DFT results

| Compound | Space group | Case | Functional | Remark | Result | lab value |
|---|---|---|---|---|---|---|
| Nb₂Rh₄ZnHg | Cmmm | - | PET-MAD-S 1.6 (machine-learned potential) | doubtful: it relaxed to a cell whose proportions differ from the given one's by over 8% | transverse acoustic velocity v_T in polycrystalline form 2.528 km s⁻¹; Debye temperature derived from elastic moduli 339.9 K | - |
| Hg₄STeSe₂ | Cm | - | SG4 | - | ΔE_f -0.13 eV atom⁻¹ | - |
| Ba₃Lu₄O₉ | R3 | +2.4% biaxial strain parallel to (101̄0) | r2SCAN+SOC | - | computed minimum direct energy gap 3.700 eV | unstrained Ba3Lu4O9 (R3): band gap = 5.64 eV (powder, diffuse reflectance) |
| Ti₄Cr | I4/m | - | PBEsol | - | average DOS within approximately ±0.2 eV of the Fermi level 1.410 states/eV per atom; G_Hill 39.99 GPa; aggregate Young's modulus Y (VRH) 108.5 GPa; single-crystal elastic constant C11 172.1 GPa; single-crystal elastic constant C12 104.3 GPa; single-crystal elastic constant C13 87.00 GPa | - |
| TiV2C2 | C2/m | - | HSE12s | - | average volume per atom 10.7 Å³ per atom | - |
| Cd2Hg3STe4 | R3m | - | PET-MAD-S 1.6+D3(BJ) (machine-learned potential) | without LO-TO splitting | highest optical phonon frequency at Γ 263 cm⁻¹ | - |
| Hf2GaBi3 | P-4m2 | -1.5% biaxial strain in the (001) plane | PET-MAD-S 1.6 (machine-learned potential) | - | minimum optical phonon frequency ω_min at the Γ point (imaginary modes negative) 53.37 cm⁻¹ | - |
| Sc₃BiSbTe | C2/c | - | r2SCAN+SOC | doubtful: it includes the strain energy of another functional's geometry | ΔE_f -1.11 eV atom⁻¹ | - |
| Co₄Hf₃Ga | Im3̄m | - | HSE06 | - | net spin moment 0.39 μB/atom | - |
| PtPd3 | Cmmm | - | SCAN | - | average DOS within approximately ±0.2 eV of the Fermi level 1.840 states/eV per atom; mean Fermi velocity ⟨v_F⟩ 2.841 10⁵ m/s; energy relative to the Pm3̄m phase -1.95 meV/atom | - |
| Ba₂SrPbSe₄ | P2/m | +0.75% biaxial strain parallel to (001) | LDA | - | average volume per atom 31.6 Å³ per atom | - |
| Mg₂NiCu₃ | R3̄m | - | PBEsol | - | average DOS within approximately ±0.2 eV of the Fermi level 0.357 states/eV per atom; G_Hill 53.68 GPa; aggregate Young's modulus Y (VRH) 139.1 GPa; single-crystal elastic constant C11 190.5 GPa; single-crystal elastic constant C12 79.08 GPa; single-crystal elastic constant C13 70.42 GPa | - |
| HfTiLi | P4/nmm | - | r²SCAN | - | ΔE_f 0.19 eV atom⁻¹ | - |
| LuCuIn₃ | I4mm | - | PBEsol | - | average volume per atom 21.7 Å³ per atom | - |
| C₃BrN | P2₁/m | at 3 GPa | HSE06+D3 | - | computed minimum direct energy gap 4.453 eV | - |
| In₃Ga₂P₄Sb | Cm | - | PBEsol | - | average volume per atom 24.8 Å³ per atom | - |
| MnPd₂In | Fm3̄m | at 2.5 GPa | r²SCAN | - | average volume per atom 15.9 Å³ per atom | - |
| TiV₂Mo | Fm3̄m | - | PBEsol | - | average DOS within approximately ±0.2 eV of the Fermi level 1.718 states/eV per atom; mean Fermi velocity ⟨v_F⟩ 3.670 10⁵ m/s; polarization-averaged intraband plasma energy 7.430 eV; directionally averaged resistivity–mean free path product 3.859 10⁻¹⁶ Ω m² | - |
| Cu₂GaAlS₄ | I4̄2m | - | HSE06 | - | computed minimum direct energy gap 2.168 eV | - |
| NbRuSi | P6̄m2 | constrained to the NbRuGe lattice | HSE06 | - | computed VBM–CBM gap 0.00 eV | unstrained NbRuSi (TiFeSi type, oI36, Ima2): band gap = 0 eV (a metal, no gap) |
| SrZn₂SnSi | I4mm | - | WC | - | computed VBM–CBM gap 0.00 eV | - |
| CaMg₂CdO₄ | Cmmm | - | PBEsol+D3(BJ) | - | computed minimum direct energy gap 2.837 eV | - |
| YZr₂N₃ | P3̄m1 | - | PET-OMat-S (machine-learned potential) | - | bulk modulus B_0 204 GPa | - |
| Zr5Nb | C2/m | - | r²SCAN | - | average volume per atom 22.2 Å³ per atom | - |